## BaSrLaRuO$_{6}$ (R3), +3% uniaxial strain along [11-20]
rev-vdW-DF2 results
remark: not the ground state
net spin moment: 0.30 μ_B/atom

## Ni4Ag (R-3m)
DFT-r2SCAN results
net spin moment: 0.58 μ_B/atom

## Mo$_{3}$Co$_{2}$Ni (P-6m2)
vdW-DF-cx results
net spin moment: 0.12 μ_B/atom

## Sc$_{3}$CoPt$_{2}$ (P4/mmm)
BLYP results
net spin moment: 0.11 μ_B/atom

## LaCoNiAs$_{2}$ (I-4m2), -2% uniaxial strain along [001]
optB86b-vdW results
net spin moment: 0.10 μ_B/atom

## VMoO$_{5}$ (P4/n)
r2SCAN+D3(BJ) results
net spin moment: 0.14 μ_B/atom

## Ti$_{2}$Co$_{2}$Ag (Immm)
DFT (LDA) results
net spin moment: 0.00 μ_B/atom

## Pb$_{2}$Fe$_{2}$OS$_{2}$F$_{2}$ (I4/mmm), at 2 GPa
DFT-HSE06 results
net spin moment: 0.89 μ_B/atom

## MnCd3O4 (Pmmm), on the lattice of MgCd3O4
DFT-r2SCAN results
net spin moment: 0.62 μ_B/atom

## Y$_{3}$Co$_{2}$Ga (P4/mmm), -0.75% biaxial strain in the (001) plane
AM05 results
remark: doubtful
net spin moment: 0.15 μ_B/atom

## HfMnAu$_{4}$ (P4/mmm), at 16 GPa
MS-B86bl results
net spin moment: 0.68 μ_B/atom

## MnNi3Ga2 (P-3m1), +1.5% biaxial strain in the (0001) plane
MS-PBEl results
net spin moment: 0.75 μ_B/atom

## Hf$_{4}$VS$_{6}$Se$_{4}$ (P3m1)
PBEsol+SOC results
net spin moment: 0.07 μ_B/atom

## Co4Pt5 (I4/mmm)
DFT-r2SCAN results
net spin moment: 1.11 μ_B/atom

## MnV$_{4}$W (F-43m)
DFT-HSE06 results
net spin moment: 0.28 μ_B/atom

## Fe$_{2}$AlB$_{2}$ MAB phase
DFT-PBEsol results
net spin moment: 0.47 μ_B/atom
experiment: net moment = 0.48 μB/atom (at 2 K, by magnetometry, on a single crystal)

## LaTi2Ga2 (I4/mmm)
DFT-HSE06 results
net spin moment: 0.63 μ_B/atom

## EuB$_{2}$ (I4/mmm), on the lattice of EuC2
DFT-r2SCAN results
net spin moment: 2.25 μ_B/atom

## Sc$_{2}$IrCo (Fm-3m)
vdW-DF-cx results
net spin moment: 0.05 μ_B/atom

## BaNi$_{2}$Ti$_{2}$O$_{7}$ (I4/mmm)
DFT-HSE06 results
remark: not the ground state
net spin moment: 0.33 μ_B/atom

## BaSrCaFeS6 (F-43m)
r2SCAN+rVV10 results
net spin moment: 0.36 μ_B/atom

## NiCo2Pd (P4mm)
DFT-r2SCAN results
net spin moment: 1.20 μ_B/atom

## Hf$_{2}$SnVO$_{8}$ (Cmm2)
WC results
net spin moment: 0.08 μ_B/atom

## TiNiCo$_{4}$ (F-43m)
DFT-PBEsol results
net spin moment: 0.87 μ_B/atom

## NiIr2 (P-3m1), on the lattice of RuIr2
DFT-HSE06 results
net spin moment: 0.35 μ_B/atom

## Rh$_{3}$Cu$_{2}$In (P4/mmm), on the lattice of Rh3Zn2In
DFT-HSE06 results
net spin moment: 0.35 μ_B/atom

## CoSnCl$_{6}$ (R-3)
SCAN+rVV10 results
net spin moment: 0.38 μ_B/atom

## Zr2FeZn (P4/mmm)
DFT (LDA) results
net spin moment: 0.13 μ_B/atom

## Cd$_{2}$MnS$_{3}$ (P6$_{3}$mc), +3% biaxial strain in the (11-20) plane, other dimensions held
DFT-r2SCAN results
remark: not the ground state
net spin moment: 0.83 μ_B/atom

## Heusler NbCo$_{2}$Al
optB88-vdW results
net spin moment: 0.50 μ_B/atom
experiment: saturation moment per atom = 0.3375 μB

## FeIn (Cmmm)
DFT-HSE06 results
net spin moment: 1.32 μ_B/atom

## LiCo$_{2}$GaO$_{4}$ (I-42m)
SCAN+rVV10 results
net spin moment: 0.00 μ_B/atom